When Ni2MoS5 (space group P2/m) is calculated with r2SCAN+rVV10, the volume is 17 Å3/atom.
When Mo5P3 (space group Amm2) is calculated with r2SCAN+rVV10, the volume is 15 Å3/atom.
We ran r2SCAN+rVV10 on Zn<sub>2</sub>Sc<sub>2</sub>S<sub>5</sub> (space group Cc, no. 9) and found that its volume is 21 Å3/atom.
When LiPd<sub>2</sub>Al (space group I4/mmm, no. 139) is calculated with r2SCAN, the volume is 13 Å3/atom.
We ran r2SCAN+rVV10 on ScVAsSe<sub>2</sub> (space group C2/m, no. 12) and found that its volume is 21 Å3/atom.
When W7Mo8Co (space group Pm-3m) is calculated with r2SCAN, the volume is 16 Å3/atom.
When ZnNi<sub>3</sub>O<sub>4</sub> (space group Pm-3m, no. 221) is calculated with r2SCAN+U, the volume is 9 Å3/atom.
When NiV2O6 (space group P21/c) is calculated with r2SCAN, the volume is 10 Å3/atom. In the lab, NiV2O6 (P-1) shows a volume of 10.88 Å³/atom (diffraction).